Task: estimate the GGA-PBEsol result for zinc-blende ZnS [F-43m] (+2% uniaxial strain along [110]) (remark: without LO-TO splitting).
Answer: maximum zone-center phonon frequency (no LO-TO splitting) 279 cm⁻¹
In experiments on unstrained ZnS (F-43m), the highest zone-centre phonon is 278 cm⁻¹ (at 16 K, by Raman scattering).

Q: What does HSE give for Ta2Fe [P-3m1] (at 2.5 GPa) (remark: without LO-TO splitting)?
A: The maximum zone-center phonon frequency (no LO-TO splitting) is 253 cm⁻¹.

Q: What does GGA-PBEsol give for Ca2Au2PSb [P3m1] (remark: without LO-TO splitting)?
A: The maximum zone-center phonon frequency (no LO-TO splitting) is 207 cm⁻¹.

Q: What does PET-OMat-S (machine-learned potential) give for Cd4HgS4Se [R3m] (remark: without LO-TO splitting)?
A: The maximum zone-center phonon frequency (no LO-TO splitting) is 277 cm⁻¹.

Task: estimate the GGA-PBEsol result for Mg2Zn2S3Te [Amm2] (at 3 GPa) (remark: without LO-TO splitting).
Answer: maximum zone-center phonon frequency (no LO-TO splitting) 411 cm⁻¹

Q: What does HSE06+D3 give for orthorhombic PNO₂F₆ [Cmmm, no. 65] (at 1 GPa) (remark: without LO-TO splitting)?
A: The maximum zone-center phonon frequency (no LO-TO splitting) is 2609 cm⁻¹.

Q: What does HSE give for cubic Ti₃TaO [Pm-3m, no. 221] (remark: without LO-TO splitting)?
A: The maximum zone-center phonon frequency (no LO-TO splitting) is 545 cm⁻¹.

Q: What does r²SCAN give for triclinic AgZnVSO₃ [P1, no. 1] (remark: without LO-TO splitting)?
A: The maximum zone-center phonon frequency (no LO-TO splitting) is 869 cm⁻¹.

Task: estimate the r²SCAN+D3(BJ) result for orthorhombic Sb2Se3 [Pnma] (+1% uniaxial strain along [001]) (remark: without LO-TO splitting).
Answer: maximum zone-center phonon frequency (no LO-TO splitting) 232 cm⁻¹
In experiments on unstrained Sb2Se3 (orthorhombic Pbnm, Pnma), the highest zone-centre phonon is 213.3 cm⁻¹ (single crystal, Raman spectroscopy).

Q: What does PET-OMAD-S (machine-learned potential) give for rhombohedral HgPb₃Se₃Te [R3m, no. 160] (at 2 GPa) (remark: without LO-TO splitting)?
A: The maximum zone-center phonon frequency (no LO-TO splitting) is 152 cm⁻¹.

Task: estimate the PET-MAD-S 1.6+D3(BJ) (machine-learned potential) result for cinnabar (HgS) [P3221] (+1.6% biaxial strain in the (11-20) plane) (remark: without LO-TO splitting).
Answer: maximum zone-center phonon frequency (no LO-TO splitting) 338 cm⁻¹
As measured, unstrained HgS (P3121) has a highest zone-centre phonon of 342 cm⁻¹ (Raman and infrared spectroscopy).

Task: estimate the HSE result for orthorhombic Cu₂In [Cmcm, no. 63] (+1.5% biaxial strain in the (001) plane) (remark: without LO-TO splitting).
Answer: maximum zone-center phonon frequency (no LO-TO splitting) 206 cm⁻¹